First-principles data

Formula; Space group; Case; Theory; Remark; Result; measured
Sc4 Se3 Sn1; Cmmm; -2.25% (010) biaxial strain; HSE06; -; calculated Eg 0.00 eV; -
Cu5 In2 Sn1; I4/mmm; -; PET-OMat-S (machine-learned potential); -; enthalpy of formation 0.12 eV/atom; -
C2H3InClN; P21/m; at 0.5 GPa; r²SCAN+D3(BJ); -; volume per atom 14.8 Å^3/atom; -
F3 Kr1; P21/c; -; r²SCAN+D3(BJ); -; "d_min(F–first shell) 1.868 Å; distance from F to its farthest first-shell neighbor 1.901 Å"; -
Co1 Fe3 Ni8; Cmmm; +0.5% (001) biaxial strain; PBEsol; -; magnetic moment 1.25 Bohr magnetons per atom; -
Bi1 Ga1 Ni2 O6; R3; -; PBEsol+SOC; -; magnetic moment 0.20 Bohr magnetons per atom; -
Cl; Pbca; at 8 GPa; LDA; -; effective mass of electrons 0.58 m_e; -
Cs1 Cu1 F6; R-3; -; PBEsol; -; enthalpy of formation -1.41 eV/atom; -
UAu2B2C; I4/mmm; -; MACE-MPA-0 (machine-learned potential); -; enthalpy of formation 0.06 eV/atom; -
AsF3; Ama2; -; r²SCAN+D3(BJ); -; "lowest photon energy hν with α ≥ 10 μm⁻¹ 6.210 eV; optical reflectance for 589 nm light 5.164 %; RI at 589 nm 1.588; extinction coefficient at 589 nm 0.000; RI at 193 nm 2.490; extinction coefficient at 193 nm 0.563"; -
Y2Mn3FeSi4; P-4m2; +4.5% shear strain between [001] and [110]; LDA; -; magnetic moment 0.58 Bohr magnetons per atom; -
Hf6AlGaN; F-43m; -; HSE06; doubtful: it includes the strain energy of another functional's geometry; enthalpy of formation -0.60 eV/atom; -
S3 Se1 V1 W1; P3m1; at 8 GPa; r²SCAN+D3(BJ); -; "cell parameter a 3.137 Å; cell parameter along the c axis 22.99 Å; density 6.947 g/cm³; nearest-neighbor distance averaged over all atoms 2.371 Å; d_min(S–first shell) 2.322 Å; distance from S to its farthest first-shell neighbor 2.379 Å"; -
Ag1 F6 Ru1; R-3; +2.4% [0001] uniaxial strain, lateral dimensions fixed; PBEsol; -; magnetic moment 0.38 Bohr magnetons per atom; -
Co1 Cu5 Ni1; Cm; -; r2SCAN; -; volume per atom 11.2 Å^3/atom; -
Mg3RuPd2Ge3; P-62m; -; SCAN; -; N(E) within ~0.2 eV of EF 0.410 states/eV per atom; -
ordered WSTe0.75Se0.25; Cm; uniaxial strain ∥ [010]: -0.8%; r²SCAN+D3(BJ); -; volume per atom 20.8 Å^3/atom; -
Pb1 Se1 Sn1 Te1; Amm2; -; SOGGA11; doubtful: it includes the strain energy of another functional's geometry; enthalpy of formation -0.41 eV/atom; -
Xe; P63/mmc; at 4.5 GPa; HSE06+BSE; -; refractive index at λ = 589 nm from the Bethe–Salpeter equation 1.893; Xe (solid, Fm-3m) at ambient pressure: refractive index 1.485 (at 589 nm, 80 K)
Hf4 N4 Ru1; I4/m; -; MACE-MPA-0 (machine-learned potential); -; enthalpy of formation -1.40 eV/atom; -
Cr2 Mo8 Ta1; C2/m; -; r2SCAN; -; enthalpy of formation 0.06 eV/atom; -
VPtS3Se; Pm; on the lattice of SnPtS3Se; rev-vdW-DF2; doubtful: the cells may differ in a second way, such as a distortion that only some of them made, so their differences needn't come from the stated change; "optical reflectance for 589 nm light 40.44 %; RI at 589 nm 3.360; extinction coefficient at 589 nm 1.885"; -
wurtzite CdSe; P63mc; +1.2% uniaxial strain along [1-100]; PBEsol; -; volume per atom 28.2 Å^3/atom; unstrained CdSe (P63mc): volume 28.05 Å³/atom (diffraction)
ordered GaAs0.8Sb0.2; R-3m; keeping the In5As4Sb lattice; HSE06; -; calculated Eg 0.00 eV; -